{"compound": "Cu3RuO4", "space_group": "C2/m", "method": "r2SCANh", "volume [Å³/atom]": 12}
{"compound": "V(AsO4)F", "space_group": "P2_12_12_1", "method": "r2SCAN+U+rVV10", "largest atomic moment [μB]": 0.80, "lead of parallel spins over the best other order [meV per magnetic atom]": 2}
{"compound": "SnIrS4", "space_group": "Pbcm", "method": "DFT (r2SCAN)", "volume [Å³/atom]": 22}
{"compound": "FeAl3N4", "space_group": "P-42m", "method": "DFT (r2SCAN)", "density [g/cm³]": 3.77, "energy above competing phases [meV/atom]": 43, "cohesive energy [eV/atom]": 5.54}
{"compound": "FeTi2O6", "space_group": "P4_2/mnm", "method": "r2SCAN+U", "lead of the best altermagnetic order over the best other [meV per magnetic atom]": -26.8}
{"compound": "Ca3Zn2S5", "space_group": "P3m1", "method": "the RPA on formation and cohesion (on r2SCAN's orbitals)", "formation energy by the RPA [eV per atom]": -1.76, "cohesive energy by the RPA [eV per atom]": 3.81}
{"compound": "IrCuSi2", "space_group": "C2/m", "method": "DFT (r2SCAN)", "volume [Å³/atom]": 14}
{"compound": "Fe4CoSiB2", "space_group": "I4/mcm", "method": "r2SCAN with spin-orbit coupling, self-consistent", "self-consistent anisotropy constant K in r2SCAN [MJ/m³]": 0.28, "self-consistent anisotropy energy per magnetic atom in r2SCAN [meV]": 0.027}
{"compound": "orthorhombic CuGeO3", "space_group": "Pmma", "method": "r2SCAN+U", "magnetic moment [μB/atom]": 0.0}
{"compound": "CoHfS3", "space_group": "R-3m", "method": "r2SCAN+rVV10", "formation energy [eV/atom]": -1.2}
{"compound": "Sr2ON2", "space_group": "I4_1/amd", "method": "DFT (r2SCAN)", "largest altermagnetic splitting [eV]": 0.51, "mean altermagnetic splitting [eV]": 0.087, "lead of the best altermagnetic order over the best other [meV per magnetic atom]": 57.4}
{"compound": "BiSbF", "space_group": "C2/m", "method": "r2SCAN+rVV10", "formation energy [eV/atom]": -1.2}
{"compound": "Nb4Mn8Sn3Ge", "space_group": "Pm-3m", "system": "double counting: fixed, bands: r2scan, kelvin: 600", "method": "r2SCAN+DMFT at 600 K with a fixed double counting, paramagnetic", "paramagnet's gap by DMFT [eV]": 0.0, "paramagnet's largest lasting local moment along one axis by DMFT [μB]": 0.89, "largest instantaneous local moment along one axis by DMFT [μB]": 2.17}
{"compound": "Sr2ReO4", "space_group": "I4/m", "system": "(101) surface", "method": "DFT (r2SCAN)", "surface energy [J/m2]": 0.8}
{"compound": "Ga2SiTe5", "space_group": "Cmc2_1", "method": "r2SCAN+rVV10", "formation energy [eV/atom]": -0.2}
{"compound": "Zr2Mn5Sn3", "space_group": "P3m1", "method": "DFT (r2SCAN)", "remark": "the magnetic order is undecided", "magnetic moment [μB/atom]": 0.2}
{"compound": "Co2PtB", "space_group": "Cmcm", "method": "DFT (r2SCAN)", "magnetic moment [μB/atom]": 0.7}
{"compound": "AlPO4", "space_group": "P42/mnm", "method": "DFT (r2SCAN)", "remark": "without LO-TO splitting", "highest zone-center phonon [cm-1]": 1292}
{"compound": "Tl2MoSe4", "space_group": "C2", "method": "r2SCAN+rVV10", "volume [Å³/atom]": 27}
{"compound": "V4O4(PO4)F", "space_group": "P4/n", "method": "r2SCAN+U", "largest atomic moment [μB]": 1.46, "magnetisation [T]": 0.00, "lead of parallel spins over the best other order [meV per magnetic atom]": -23}
{"compound": "MoCr2Mn2", "space_group": "I4/mmm", "system": "no spin", "method": "r2SCAN+rVV10", "density [g/cm³]": 8.72, "cohesive energy [eV/atom]": 3.76, "states at Fermi level [per eV per atom]": 0.946}
{"compound": "Ba2SmMgN3", "space_group": "P2_1", "method": "DFT (r2SCAN)", "remark": "4f moments left out", "magnetic moment [μB/atom]": 0.0}
{"compound": "Mg2GeO4", "space_group": "Imma", "experiment": "Mg2GeO4 (Fd-3m): volume = 10.01 Å³/atom (diffraction)", "method": "DFT (r2SCAN)", "volume [Å³/atom]": 10}
{"compound": "MnTaNb2S6", "space_group": "C222_1", "method": "r2SCAN+rVV10", "remark": "the magnetic order is undecided", "largest atomic moment [μB]": 4.25, "magnetisation [T]": 0.00, "size of the spin polarisation at Fermi level [%]": 0.00, "lead of parallel spins over the best other order [meV per magnetic atom]": -1}